Computed values

With PET-OMAD-S (machine-learned potential), we obtain for silicon incorporated on the germanium sublattice in LiBe2PbGe (P4/nmm) (on 1 of 6 sublattice sites) a ΔE_sub of 0.0 eV. With DFT (PBE), we obtain for Mg2SnS3 (Immm) a computed smallest direct gap of 1.113 eV. Calculations on the (001) facet of beta-diantimony tetroxide (t_film = 11.7 Å) with r2SCAN meta-GGA yield a surface energy σ of 1.8 J/m^2. With MACE-MPA-0 (machine-learned potential), we obtain for a neutral zinc-on-magnesium antisite in Mg2ZnO3 (Immm) (in-plane biaxial strain of +1.5%, (001) orientation (pseudocubic {110}), 30-atom simulation cell, elemental phases as reference) a ΔEf of 2.8 eV. Calculations on the (010) facet of In2Ga (Fmmm) (t_film = 4.8 Å) with DFT (PBEsol) yield a mean nearest-neighbour (NN) spacing of 3.007 angstrom, a film thickness (nucleus to nucleus) of 2.470 angstrom and a shortest nearest-neighbor distance of 3.007 angstrom. With GFN1-xTB (tight binding), we obtain for zinc-blende GaP (F-43m) a highest Gamma-point phonon wavenumber of the calculated cell of 314.6 1/cm. With DFT (PBE), we obtain for the (100) facet of TaNbP2 (Imm2) (t_film = 6.7 Å) a work function φ of 4.7 eV. With PET-OMat-S (machine-learned potential), we obtain for AuInTe2 (R3m) a lowest zone-centre optic mode frequency (negative when imaginary) of 27.66 1/cm. Calculations on SnGe (R-3m) with r2SCAN meta-GGA (remark: doubtful) yield an average DOS within approximately ±0.2 eV of the Fermi level of 0.030 states/eV per atom. Calculations on substitutional zirconium in alpha-titanium (P6_3/mmc) (on 1 of 36 sublattice sites) with DFT (PBEsol) yield a lattice parameter a of 2.908 angstrom, a cell parameter along the c axis of 4.612 angstrom, an average distance from the dopant site to its 12 nearest neighbors of 2.927 angstrom and a volume change per atom of 0.971 %. Calculations on a neutral sulfur vacancy (4-fold site) in a sheet of nickel gallium sulfide (28-atom cell, chemical potentials of the pure elements) with r2SCAN meta-GGA (remark: doubtful: it includes the strain energy of another functional's geometry) yield a ΔEf of 3.1 eV. Calculations on the (010) surface of FeB-type LaSi (Pnma) (8.0 Å film) with DFT (PBE) yield an average DOS within approximately ±0.2 eV of the Fermi level of 0.763 states/eV per atom. With HSEsol, we obtain for Cs2CuNbSe4 (Fddd) a computed largest energy gap near the Fermi level of 2.530 eV and a computed energy gap between occupied and unoccupied states of 2.530 eV. With r2SCAN meta-GGA, we obtain for PbCdTeSO6 (Pm) (remark: doubtful: it includes the strain energy of another functional's geometry) a PbCdS2O6–PbCdTe2O6 mixing energy (Pm endmembers as reference) of 1.156 meV atom⁻¹. With RPBE, we obtain for a 2D sheet of Ti2Cl3Br3 a largest local spin magnetic moment μ_spin of 0.801 μB. Calculations on oxygen incorporated on the fluorine sublattice (site 3 of 3) in CdMg3F8 (C2/m) (doped with 12.5% oxygen) with r2SCAN meta-GGA yield a lattice parameter a of 9.217 angstrom, a lattice parameter b of 6.391 angstrom, a cell parameter along the c axis of 4.857 angstrom, an average distance from the dopant site to its 3 nearest neighbors of 2.086 angstrom and a volume change per atom of 1.094 %. With r2SCAN meta-GGA, we obtain for Fe5Co2MnPtNi (Pm) an average DOS within approximately ±0.4 eV of the Fermi level of 0.605 states/eV per atom, a spin polarization ratio near the Fermi energy of -46.60 % and a largest local spin magnetic moment μ_spin of 3.028 μB. Calculations on scandium aluminate (R32) with DFT (PBE) yield a mean atomic volume of 10 Å3/atom. As measured, ScAlO3 (Pnma) has a volume of 9.30 Å³/atom (283 K, diffraction). Calculations on a neutral H interstitial in C (Fmmm) (48-atom cell) with r2SCAN+rVV10 yield a max. displacement of host atoms of 0.045 angstrom. With r2SCAN meta-GGA, we obtain for C14 Laves phase TaCo2 a mean atomic volume of 12 Å3/atom. When TaCo2 (Fd-3m) is measured, the volume is 12.59 Å³/atom (diffraction). Calculations on the (100) surface of Y2ScInN4 (I-4m2) (7.2 Å film) with DFT-LDA (remark: doubtful: it includes the strain energy of another functional's geometry) yield a surface energy σ of 1.2 J/m^2. With PBEsol+D3(BJ), we obtain for a neutral nitrogen vacancy (site 1 of 6) in InGa5N6 (Cm) (36-atom cell, chemical potentials of the pure elements) (remark: doubtful: it includes the strain energy of another functional's geometry) a ΔEf of 2.7 eV. With MACE-MPA-0 (machine-learned potential), we obtain for antimony incorporated on the selenium sublattice (site 2 of 6) in MgCd4ZnSe6 (Pm) (on 1 of 12 sublattice sites) a ΔE_sub of 1.8 eV. With r2SCAN+rVV10, we obtain for V2Cl (C222) an average DOS within approximately ±0.2 eV of the Fermi level of 0.914 states/eV per atom and an avg. Fermi velocity vF of 2.515 10⁵ m/s.